With GGA-PBE, we obtain for Ti2PtZn [P4/mmm] a DOS within ~0.2 eV of EF of 1.037 states/eV per atom and a Fermi velocity averaged over the Fermi surface of 2.779 10⁵ m/s.
With r²SCAN, we obtain for PdNiGe [P4/nmm] a DOS within ~0.2 eV of EF of 0.155 states/eV per atom.
Calculations on LuIn3 [Pm-3m] (biaxially strained by -3.6% in the (001) plane) with PBE+D3 yield a DOS within ~0.2 eV of EF of 0.436 states/eV per atom, an E_strain of 22.29 meV/atom and a direction-averaged in-plane stress σip (positive for tension) of -4.535 GPa.
With LDA, we obtain for Fe2PtNi [Cmmm] (-3% uniaxial strain along [001]) a DOS within ~0.2 eV of EF of 0.720 states/eV per atom, a Fermi velocity averaged over the Fermi surface of 3.820 10⁵ m/s, a spin polarization around the Fermi energy of -32.89 % and a largest single-site spin moment (m_max) of 2.631 Bohr magnetons.
With GGA-PBEsol, we obtain for GeSiCSn [R3m] a DOS within ~0.2 eV of EF of 0.357 states/eV per atom and a Fermi velocity averaged over the Fermi surface of 8.397 10⁵ m/s.
With GGA-PBE, we obtain for WVO4 [Cmmm] a DOS within ~0.2 eV of EF of 0.442 states/eV per atom, a spin polarization around the Fermi energy of 58.53 % and a largest single-site spin moment (m_max) of 1.675 Bohr magnetons.
Calculations on SnGe [F-43m] with r2SCAN+rVV10 (remark: doubtful) yield a DOS within ~0.2 eV of EF of 0.014 states/eV per atom.
Calculations on PbSiCSn [P3m1] with GGA-PBEsol yield a DOS within ~0.2 eV of EF of 0.326 states/eV per atom.
Calculations on Cu6GaBi [P-6m2] (+0.5% biaxial strain in the (0001) plane) with GGA-PBE yield a DOS within ~0.2 eV of EF of 0.306 states/eV per atom and a direction-averaged in-plane stress σip (positive for tension) of 0.469 GPa.
With r²SCAN, we obtain for KLaNbRuO6 [F-43m] (-3% uniaxial deformation along [111]) (remark: doubtful) a DOS within ~0.2 eV of EF of 0.262 states/eV per atom, a spin polarization around the Fermi energy of -99.51 % and a largest single-site spin moment (m_max) of 0.806 Bohr magnetons.
Calculations on Sr2TiRuO6 [I4/m] (in the unit cell of Sr2HfRuO6) with r²SCAN yield a DOS within ~0.2 eV of EF of 0.239 states/eV per atom, a spin polarization around the Fermi energy of -100 % and a largest single-site spin moment (m_max) of 1.454 Bohr magnetons.
Calculations on rock-salt ScN [Fm-3m] with GGA-PBEsol yield a DOS within ~0.2 eV of EF of 0.029 states/eV per atom, a Hill shear modulus of 167.7 GPa, an E_VRH of 399.2 GPa, a C11 of 431.4 GPa, a C12 of 106.2 GPa and a C44 of 171.2 GPa.
Calculations on Ge with GGA-PBE yield a DOS within ~0.2 eV of EF of 0.030 states/eV per atom.
With GGA-PBE, we obtain for BaMgTa2N4 [I-4m2] (in the unit cell of SrMgTa2N4) a DOS within ~0.2 eV of EF of 0.324 states/eV per atom.
With GGA-PBE, we obtain for CoPt [Pm-3m] a DOS within ~0.2 eV of EF of 1.627 states/eV per atom, a Fermi velocity averaged over the Fermi surface of 2.530 10⁵ m/s, a spin polarization around the Fermi energy of -86.47 % and a largest single-site spin moment (m_max) of 1.964 Bohr magnetons. Experimentally, CoPt (CuAuI type, P4/mmm) has an ordered moment of 1.6 μB (for Co, atomically ordered).
Calculations on Heusler FeCo2Ge [Fm-3m] with GGA-PBE (remark: doubtful) yield a DOS within ~0.2 eV of EF of 0.715 states/eV per atom and a spin polarization around the Fermi energy of -45.88 %.
Calculations on Mn3GaN [Pm-3m] (+1.5% biaxial strain in the (001) plane) with r²SCAN yield a DOS within ~0.2 eV of EF of 0.591 states/eV per atom, a spin polarization around the Fermi energy of -42.45 % and a largest single-site spin moment (m_max) of 2.967 Bohr magnetons. In experiments on unstrained Mn3GaN (cubic, Pm-3m), the ordered moment is 2.34 μB (for Mn, 4.2 K).
With r²SCAN, we obtain for PbAl4 [R-3m] a DOS within ~0.2 eV of EF of 0.399 states/eV per atom.
Calculations on NbMoSe3Te [P3m1] with LDA yield a DOS within ~0.2 eV of EF of 0.694 states/eV per atom.
With r²SCAN, we obtain for PdGeO2 [R-3m] (biaxially strained by -1.2% in the (0001) plane) a DOS within ~0.2 eV of EF of 0.614 states/eV per atom and a Fermi velocity averaged over the Fermi surface of 2.346 10⁵ m/s.
With RPBE, we obtain for L10 NiPt [P4/mmm] a DOS within ~0.2 eV of EF of 1.498 states/eV per atom, a Fermi velocity averaged over the Fermi surface of 3.250 10⁵ m/s, a spin polarization around the Fermi energy of -63.75 % and a largest single-site spin moment (m_max) of 0.834 Bohr magnetons. When Ni0.5Pt0.5 (alloy, Fm-3m) is measured, the ordered moment is 0.28 μB (for Ni, magnetic diffuse neutron scattering).
With GGA-PBE, we obtain for Mn6Ga2CN [P4/mmm] (-2.25% uniaxial deformation along [001]) a DOS within ~0.2 eV of EF of 0.749 states/eV per atom, a spin polarization around the Fermi energy of -37.66 %, a largest single-site spin moment (m_max) of 1.311 Bohr magnetons, an E_strain of 7.516 meV/atom and a uniaxial stress (tension positive) of -10.12 GPa.
Calculations on Co2Cu2Al [Imm2] (-1% uniaxial deformation along [100]) with WC yield a DOS within ~0.2 eV of EF of 0.662 states/eV per atom, a spin polarization around the Fermi energy of -36.52 % and a largest single-site spin moment (m_max) of 1.485 Bohr magnetons.
With GGA-PBEsol, we obtain for WTiO4 [Cmmm] (biaxially strained by +2% in the (010) plane) a DOS within ~0.2 eV of EF of 0.639 states/eV per atom, an E_strain of 16.33 meV/atom and a direction-averaged in-plane stress σip (positive for tension) of 11.58 GPa.
Calculations on MoNbS2Se2 [P3m1] (in the unit cell of MoReS2Se2) with LDA yield a DOS within ~0.2 eV of EF of 0.506 states/eV per atom.
With LDA, we obtain for TiHfSi [P63/mmc] (+2.4% biaxial strain in the (0001) plane) (remark: doubtful) a DOS within ~0.2 eV of EF of 0.408 states/eV per atom.
With AM05, we obtain for Cd2LaTaN4 [I-4m2] a DOS within ~0.2 eV of EF of 0.066 states/eV per atom.
Calculations on AgGaSeTe [Cm] (in the unit cell of InGaSeTe) with LDA yield a DOS within ~0.2 eV of EF of 0.558 states/eV per atom and a Fermi velocity averaged over the Fermi surface of 4.691 10⁵ m/s.
Calculations on FeNi2 [Cmmm] (biaxially strained by +1.5% in the (100) plane) with revTPSS yield a DOS within ~0.2 eV of EF of 0.775 states/eV per atom, a spin polarization around the Fermi energy of -60.31 % and a largest single-site spin moment (m_max) of 2.819 Bohr magnetons.
With r²SCAN, we obtain for TaSi2C3 [P3m1] (biaxially strained by +0.5% in the (0001) plane) a DOS within ~0.2 eV of EF of 0.333 states/eV per atom.
With WC, we obtain for Fe4Co3Pt [Cmmm] (+2% uniaxial deformation along [010]) a DOS within ~0.2 eV of EF of 1.004 states/eV per atom, a spin polarization around the Fermi energy of -68.83 % and a largest single-site spin moment (m_max) of 2.822 Bohr magnetons.
Calculations on W7Mo [P-4m2] with rVV10 yield a DOS within ~0.2 eV of EF of 0.386 states/eV per atom.